SnSiC2 (P63mc, No. 186), (0001) biaxial strain, ε = -1.6% by PBE → cell length a 3.288 angstrom, c-axis lattice parameter 11.10 angstrom, crystal density 5.461 g/cm^3, mean nearest-neighbor separation 1.952 angstrom, shortest bond length from Si to its first coordination sphere 1.863 angstrom, longest Si bond length in the first coordination shell 1.986 angstrom
Li3BiNi2O6 (C2/m, No. 12) by PBE+U → cell length a 5.311 angstrom, lattice constant b 9.243 angstrom, c-axis lattice parameter 5.238 angstrom, lattice parameter β (conventional cell) 109.0 deg
Li6Mn2GeF18 (P321, No. 150) by PBE+U → cell length a 8.535 angstrom, c-axis lattice parameter 4.683 angstrom
Al2PAs (Cm), +0.8% biaxial strain in the (001) plane by PBE → cell length a 6.938 angstrom, lattice constant b 12.02 angstrom, c-axis lattice parameter 6.864 angstrom, crystal density 2.954 g/cm^3, mean nearest-neighbor separation 2.418 angstrom, shortest bond length from P to its first coordination sphere 2.394 angstrom
FeNiP2Br2 (Pm, No. 6), pressurized to 6 GPa by PBEsol → cell length a 5.085 angstrom, lattice constant b 3.328 angstrom, c-axis lattice parameter 5.550 angstrom, crystal density 5.949 g/cm^3, mean nearest-neighbor separation 2.231 angstrom, shortest bond length from Ni to its first coordination sphere 2.169 angstrom
eta-AuSn4 (Ccce, No. 68), (001) biaxial strain, ε = +0.5% by r2SCAN → cell length a 6.525 angstrom, lattice constant b 12.10 angstrom, c-axis lattice parameter 6.507 angstrom, crystal density 8.687 g/cm^3, mean nearest-neighbor separation 2.896 angstrom, shortest bond length from Sn to its first coordination sphere 2.896 angstrom; vs experiment: AuSn4 (Ccce): a = 6.547, b = 11.757, c = 6.496 Å (X-ray diffraction, on the paper's own axes); unstrained AuSn4 (η, PtSn4 type, Aea2): density = 9.2 g/cm³
Tm4Zr5Fe2As4 (P4/mbm, No. 127) by PBE → cell length a 12.65 angstrom, c-axis lattice parameter 3.809 angstrom
gamma-Ca2SiO4 (Pnma, No. 62), (010) biaxial strain, ε = -1.2% by PBEsol → cell length a 11.06 angstrom, lattice constant b 6.800 angstrom, c-axis lattice parameter 5.010 angstrom, crystal density 3.035 g/cm^3, mean nearest-neighbor separation 1.827 angstrom, shortest bond length from Si to its first coordination sphere 1.632 angstrom; vs experiment: Ca2SiO4 (Pnma): a = 11.224, b = 6.778, c = 5.081 Å (diffraction, on the paper's own axes); unstrained Ca2SiO4 (γ, Pnma): density = 2.965 g/cm³ (298 K)
NaInBr4 (P3m1, No. 156), -1% [11-20] uniaxial strain by PBE+D3(BJ) → cell length a 4.155 angstrom, c-axis lattice parameter 11.12 angstrom, crystal density 4.602 g/cm^3, mean nearest-neighbor separation 2.870 angstrom, shortest bond length from Br to its first coordination sphere 2.832 angstrom, longest Br bond length in the first coordination shell 3.324 angstrom
Hf2SnSiO8 (I-4m2, No. 119), (001) biaxial strain, ε = -1.5% by PBE → cell length a 6.646 angstrom, c-axis lattice parameter 6.482 angstrom, crystal density 7.329 g/cm^3, mean nearest-neighbor separation 1.842 angstrom, shortest bond length from Si to its first coordination sphere 1.656 angstrom, longest Si bond length in the first coordination shell 1.656 angstrom
AgCu2Ge (Pm, No. 6) by r2SCAN → cell length a 4.683 angstrom, lattice constant b 4.234 angstrom, c-axis lattice parameter 5.748 angstrom, crystal density 8.967 g/cm^3, mean nearest-neighbor separation 2.562 angstrom, lattice parameter β (conventional cell) 91.69 deg
Cs2Tl2Br3Cl3 (Fmm2, No. 42) by r2SCAN → cell length a 11.18 angstrom, lattice constant b 11.67 angstrom, c-axis lattice parameter 11.45 angstrom, crystal density 4.537 g/cm^3, mean nearest-neighbor separation 2.959 angstrom, shortest bond length from Cl to its first coordination sphere 2.619 angstrom
TiTa2Nb3N6 (P3m1, No. 156), (0001) biaxial strain, ε = +1.6% by r2SCAN → cell length a 2.988 angstrom, c-axis lattice parameter 17.01 angstrom, crystal density 9.750 g/cm^3, mean nearest-neighbor separation 2.226 angstrom, shortest bond length from Ta to its first coordination sphere 2.212 angstrom, longest Ta bond length in the first coordination shell 2.245 angstrom
InGaSeTe (P3m1, No. 156) by PBE+D3(BJ) → cell length a 4.057 angstrom, c-axis lattice parameter 16.52 angstrom, crystal density 5.518 g/cm^3, mean nearest-neighbor separation 2.632 angstrom
Ga2PSb (P3m1, No. 156) by PBE → cell length a 4.131 angstrom, c-axis lattice parameter 6.836 angstrom, crystal density 4.802 g/cm^3, mean nearest-neighbor separation 2.470 angstrom, shortest bond length from P to its first coordination sphere 2.394 angstrom, longest P bond length in the first coordination shell 2.490 angstrom
CoNiGeSi (Pmm2, No. 25), +1.6% [001] uniaxial strain by PBEsol → cell length a 2.951 angstrom, lattice constant b 3.337 angstrom, c-axis lattice parameter 4.830 angstrom, crystal density 7.624 g/cm^3, mean nearest-neighbor separation 2.370 angstrom, shortest bond length from Co to its first coordination sphere 2.361 angstrom
Ti3Pd4NiSi8 (Pm, No. 6), -1% [100] uniaxial strain by PBE → cell length a 4.878 angstrom, lattice constant b 3.591 angstrom, c-axis lattice parameter 13.48 angstrom, crystal density 6.050 g/cm^3, mean nearest-neighbor separation 2.433 angstrom, shortest bond length from Si to its first coordination sphere 2.343 angstrom
CoAl2 (Cmmm, No. 65) by LDA → cell length a 4.114 angstrom, lattice constant b 12.21 angstrom, c-axis lattice parameter 2.923 angstrom, crystal density 5.105 g/cm^3, mean nearest-neighbor separation 2.451 angstrom
YInN2 (P4/mmm, No. 123), pressurized to 3 GPa by PBE → cell length a 3.390 angstrom, c-axis lattice parameter 4.795 angstrom, crystal density 6.984 g/cm^3, mean nearest-neighbor separation 2.397 angstrom
RhCu (P-6m2, No. 187), (0001) biaxial strain, ε = -2% by PBEsol → cell length a 2.571 angstrom, c-axis lattice parameter 4.325 angstrom, crystal density 11.16 g/cm^3, mean nearest-neighbor separation 2.571 angstrom, shortest bond length from Rh to its first coordination sphere 2.571 angstrom, longest Rh bond length in the first coordination shell 2.623 angstrom
Ga4TeSeS2 (P3m1) by PBE+D3(BJ) → cell length a 3.776 angstrom, c-axis lattice parameter 15.74 angstrom, crystal density 4.697 g/cm^3, mean nearest-neighbor separation 2.448 angstrom, shortest bond length from Se to its first coordination sphere 2.482 angstrom, longest Se bond length in the first coordination shell 2.482 angstrom
Li3VF6 (R-3) by PBE → cell length a 8.614 angstrom, c-axis lattice parameter 10.15 angstrom, crystal density 2.837 g/cm^3, mean nearest-neighbor separation 1.939 angstrom
wüstite (FeO) by PBEsol → cell length a 4.241 angstrom, crystal density 6.256 g/cm^3, mean nearest-neighbor separation 2.121 angstrom, shortest bond length from Fe to its first coordination sphere 2.121 angstrom, longest Fe bond length in the first coordination shell 2.121 angstrom; vs experiment: a = 4.29 Å (NaCl type (B1), 299 K), density = 5700 kg/m³ (cubic, 298 K)
WMoN2 (P3m1), -1.6% biaxial strain in the (0001) plane by PBE → cell length a 2.812 angstrom, c-axis lattice parameter 11.61 angstrom, crystal density 12.85 g/cm^3, mean nearest-neighbor separation 2.152 angstrom, shortest bond length from N to its first coordination sphere 2.126 angstrom, longest N bond length in the first coordination shell 2.243 angstrom